Computed values

According to HSE06, Rb₂CeCl₆ (P3̄m1) has a calculated least direct gap of 3.15 eV.
At the r2SCAN level, Hf₂Ti₃Os (P3₁12) shows a largest atomic moment of 0.74 μB, a magnetisation of 0.00 T, a size of the spin polarisation at Fermi level of 0.0 % and a lead of parallel spins over the best other order of -22 meV per magnetic atom.
According to r2SCAN, zirconium silicon telluride (P4/nmm) has a bulk modulus of 40 GPa. As measured, it has a bulk modulus of 40.9 GPa (single crystal, high-pressure single-crystal X-ray diffraction).
According to DD-r2SCANH with spin-orbit coupling, YInSe2 (R-3m) has an excess of the least direct gap over the band gap by DD-r2SCANH of 0.98 eV.